DFT results

formula  space group  system  expt.  theory  remark  ΔEf [eV per atom]
ScTiN2  P4/mmm  -  -  PET-OMat-S (machine-learned potential)  -  -1.85
Li2GeWSe6  R3  -  -  r2SCAN meta-GGA  doubtful: it includes the strain energy of another functional's geometry  -0.52
Nb2WRuO8  Cmm2  -  -  TPSS  doubtful: it includes the strain energy of another functional's geometry  -2.03
scandium aluminate  R3c  -  -  RPBE  -  -3.10
Rb4NiSi2O7  P-1  -  -  PBE+U  -  -2.41
LAO  P3m1  -  LaAlO3 (perovskite, R-3c): formation enthalpy -1801.6 kJ/mol (298 K)  revPBE  doubtful: it relaxed to a cell whose proportions differ from the given one's by over 8%  -2.56
beta-silicon nitride  -  started as P63/m  formation enthalpy -828 kJ/mol (powder, 298.15 K, fluorine combustion calorimetry)  SevenNet-l3i5 (machine-learned potential)  -  -1.14
MgAg2  Fd-3m  -  -  PET-OMat-S (machine-learned potential)  -  -0.08
ordered GeHf0.5Ti0.5O3  I4mm  -  -  RPBE  doubtful: it includes the strain energy of another functional's geometry  -2.13
tungsten disulfide  Fd-3m  -  WS2 (P63/mmc): formation enthalpy -259.4 kJ/mol (thermochemical tables)  TPSS  doubtful: it includes the strain energy of another functional's geometry  -0.38
Nb2Zr3N5  R-3m  -  -  r2SCAN+rVV10+SOC  doubtful: it includes the strain energy of another functional's geometry  -1.69
PtMg2  Fm-3m  -  PtMg2 (I4/mcm): formation enthalpy -0.6758 eV/atom (powder, 298 K, solution calorimetry in tin)  SCAN  doubtful: it includes the strain energy of another functional's geometry  -0.80
Ba4Zr3VO12  P4/mmm  -  -  PBE+U  -  -3.51
CuCdSn2O6  R3  -  -  MACE-MPA-0 (machine-learned potential)  -  -1.39
Ni3Cu3Sn2  Pm  -  -  DFT (PBEsol)  -  -0.12
BaMnAsBi  I4/mmm  -  -  DFT (PBE)  -  -0.62
VTaNbC3  P-3m1  P-3m1 order with 0% unlike pairs  -  r2SCAN meta-GGA  -  -0.63
GeScSbSe4  I-4m2  -  -  DFT (PBEsol)  -  -0.67
LiHg2Si2  P4/mbm  -  -  PW91  -  0.21
WVS2Se2  P-6m2  -  -  DFT (PBEsol)  doubtful: it includes the strain energy of another functional's geometry  -0.76
GeBiSbS4  R3m  -  -  SCAN  doubtful: it includes the strain energy of another functional's geometry  -0.22
WRuN2  Pmm2  -  -  RPBE  -  0.23
Zn4SnSe5  R-3m  -  -  MACE-MPA-0 (machine-learned potential)  -  -0.41
InB2Sb3  Fmm2  -  -  rev-vdW-DF2  -  0.76
ordered In0.8Al0.2Sb  Imm2  -  -  DFT (PBE)  doubtful: it includes the strain energy of another functional's geometry  -0.13
CsNa2CuSe2  P4mm  -  -  PET-MAD-S 1.6+D3(BJ) (machine-learned potential)  -  -0.70
ordered CdBeS1.5Te0.5  P3m1  -  -  r2SCAN+D3(BJ)  doubtful: it includes the strain energy of another functional's geometry  -0.70
Mn2Co5Pt  P4/mmm  -  -  LAK  doubtful: it includes the strain energy of another functional's geometry  0.23
ordered Sn1.5Si0.5C  P3m1  -  -  DFT-LDA  -  0.52
Sr2HfSnO6  P4/mmm  -  -  MACE-MPA-0 (machine-learned potential)  -  -2.93
InGaAl4N6  Cm  -  -  DFT (PBE)  doubtful: it includes the strain energy of another functional's geometry  -0.94
Mn2ReCSn  P4/mmm  -  -  DFT (PBEsol)  -  0.08